Calculated properties

crystal  space group  case  lab value  theory  remark  result
rhombohedral RbIn2BiI6  No. 146  -  -  PBEsol  -  volume 46.2 Å³ per atom
rhombohedral Ga2Al3P3As2  No. 160  -1% biaxial strain in the (0001) plane  -  HSE06  -  calculated smallest direct gap 2.370 eV
tetragonal ZnAl2HfN4  No. 121  -  -  r²SCAN  -  mean electron mass 0.49 electron masses
Cd2SSe  I41/amd  -  -  r²SCAN  -  energy of formation -0.70 eV per atom
monoclinic AgPCO  No. 11  -  -  r2SCAN+D3(BJ)  -  volume 19.1 Å³ per atom
HfAlC2  P4/mmm  -2.4% uniaxial strain along [001]  -  MS0  -  volume 11.2 Å³ per atom
monoclinic SiP  No. 12  -  -  r2SCAN+D3(BJ)  -  lowest optical phonon at the zone centre (negative if imaginary) 98.55 cm⁻¹
monoclinic BaAgAuF6  No. 5  -  -  r²SCAN  without LO-TO splitting  top optical phonon 601 cm⁻¹
rhombohedral KYIn2Cl6  No. 146  -  -  PBEsol  -  static permittivity 12.2
trigonal Ga2AlPSb2  No. 156  -0.75% uniaxial strain along [1-100]  -  r2SCAN-L  -  density of states within about 0.2 eV of the Fermi level 0.033 states/eV per atom
tetragonal VPd2Ag  No. 123  -  -  r2SCAN+rVV10  -  density of states within about 0.2 eV of the Fermi level 0.891 states/eV per atom; mean Fermi velocity 3.524 10⁵ m/s
BBr3  P63/m  at 4 GPa  BBr3 (P63/m) at ambient pressure: volume = 30.65 Å³/atom (diffraction)  r2SCAN+D3(BJ)  -  volume 24.0 Å³ per atom